Task: estimate the r²SCAN result for TaMo3N4 (P2/m) (+2.25% uniaxial strain along [001]).
Answer: atomic volume 10.3 Å³/atom

Task: estimate the GGA-PBE result for B2 RuAl (Pm-3m).
Answer: electronic DOS in a window of about ±0.2 eV centered on the Fermi energy 0.814 states/eV per atom, mean carrier speed at the Fermi energy 5.449 10⁵ m/s, G_VRH 106.3 GPa, VRH-averaged elastic modulus E 271.6 GPa, stiffness matrix element C11 315.4 GPa and stiffness matrix element C12 147.0 GPa
In the lab, it shows a shear modulus of 106 GPa (polycrystal, experimental column of Table 8) and a Young's modulus of 267 GPa.

Q: What does GGA-PBE give for Hf2ZrSiO8 (I-4m2, No. 119) (remark: doubtful)?
A: The hole effective mass (harmonic mean over directions) is 3.040 m_0.

Task: estimate the GGA-PBE result for PtCoO2 delafossite.
Answer: mean carrier speed at the Fermi energy 5.372 10⁵ m/s

Task: estimate the GGA-PBE result for Sr2HfTiO6 (I4/m, No. 87) (at the lattice parameters of Sr2HfZrO6) (remark: doubtful).
Answer: effective mass of electrons 0.84 m_0

Task: estimate the GGA-PBEsol result for MgCo6Ge6 (P6/mmm) (-1.5% biaxial strain in the (0001) plane).
Answer: atomic volume 12.4 Å³/atom
In experiments on unstrained MgCo6Ge6 (P6/mmm), the volume is 13.27 Å³/atom (diffraction).

Q: What does MACE-MPA-0 (machine-learned potential) give for PtPdIr2Si4 (Pm, No. 6) (remark: without LO-TO splitting)?
A: The ω_max(Γ) is 391 1/cm.

Q: What does GGA-PBEsol give for SnSi5 (P-6m2, No. 187)?
A: The enthalpy of formation is 0.11 eV/atom.

Task: estimate the GGA-PBEsol result for ScZnInO4 (R3m, No. 160) (-2.4% strain along the [11-20] axis, no transverse cell relaxation) (remark: without LO-TO splitting).
Answer: ω_max(Γ) 667 1/cm

Task: estimate the PBE+D3(BJ) result for Bi4Sb2Te5Se (P3m1, No. 156) (under biaxial strain of +2% in the (0001) plane).
Answer: calculated bandgap energy 0.00 eV

Task: estimate the r²SCAN result for B2 NiSi (Pm-3m, No. 221).
Answer: bulk modulus 195 GPa
Experiment gives NiSi (Pnma) a bulk modulus of 165 GPa (powder, 300 K, synchrotron X-ray diffraction in a diamond anvil cell).

Task: estimate the PBE+U result for Eu3Ga4Si6 (P-3m1, No. 164).
Answer: enthalpy of formation -0.28 eV/atom

Q: What does GGA-PBE give for Sr2HfZrO6 (P4/mmm, No. 123) (at the lattice parameters of Ba2HfZrO6) (remark: doubtful)?
A: The hole effective mass (harmonic mean over directions) is 1.281 m_0.

Task: estimate the LDA result for WMoS4 (P-6m2, No. 187) (under biaxial strain of +3% in the (0001) plane).
Answer: calculated bandgap energy 0.39 eV
Experimentally, unstrained WMoS4 (alloy, P63/mmc) has a band gap of 1.4 eV (photoluminescence at ambient conditions).

Task: estimate the PET-MAD-S 1.6+D3(BJ) (machine-learned potential) result for Rb4SrSe2F2 (P4/mmm, No. 123) (remark: without LO-TO splitting).
Answer: ω_max(Γ) 258 1/cm

Q: What does PET-OMat-S+D3(BJ) (machine-learned potential) give for In3Ga2AlN6 (P3m1)?
A: The lowest zone-centre optic mode frequency (negative when imaginary) is 51.41 1/cm.